Calculated properties

In experiments on LiGaS2 (Pna21), the volume is 19.90 Å³/atom (diffraction). With MS2, we obtain for LiGaS2 in Pna21 a volume of 19.9 Å³/atom. Experiment gives LaCuOSe (P4/nmm) a volume of 18.19 Å³/atom (diffraction). With LAK, we obtain for lanthanum copper oxyselenide in P4/nmm a volume of 19.0 Å³/atom. When SeCl4 (C2/c) is measured, the volume is 27.18 Å³/atom (diffraction). With PET-OMATPES (a learned potential that was trained on r2SCAN), at its own relaxed structure and not DFT's, we obtain for β-selenium tetrachloride a volume of 28.3 Å³/atom. Calculations on sodium trihydrogen selenite in P2_1/c with vdW-DF2 yield a volume of 12.7 Å³/atom. In experiments on LiBO2 (P21/c), the volume is 9.26 Å³/atom (diffraction). Calculations on LiBO2 in P21/c with rev-vdW-DF2 yield a volume of 9.3 Å³/atom. Experiment gives GaYBa2Te5 (Cmc21) a volume of 34.73 Å³/atom (153 K, diffraction). With r2SCAN+rVV10, we obtain for GaYBa2Te5 in Cmc2_1 a volume of 35.4 Å³/atom. With MACE-MPA-0 (a learned potential that was trained on PBE), at its own relaxed structure and not DFT's, we obtain for Al2Os in I4/mmm a volume of 13.8 Å³/atom. In the lab, Cs2CuNbSe4 (Fddd) shows a volume of 33.39 Å³/atom (293 K, diffraction). Calculations on Cs2CuNbSe4 in Fddd with r²SCAN yield a volume of 34.6 Å³/atom. As measured, NaB15 (Imma) has a volume of 7.92 Å³/atom (diffraction). With revPBE+D3, we obtain for NaB15 in Imma a volume of 7.7 Å³/atom. Calculations on B2 IrAl in Pm-3m with revTPSS yield a volume of 13.3 Å³/atom. Experimentally, Nd2Zr2O7 (Fd-3m) has a volume of 13.86 Å³/atom (diffraction). Calculations on pyrochlore neodymium zirconate with BEEF-vdW yield a volume of 14.3 Å³/atom. Measurements on Ca2CuO3 (Immm) find a volume of 12.56 Å³/atom (diffraction). With r2SCAN+D4, we obtain for dicalcium cuprate in Immm a volume of 12.3 Å³/atom.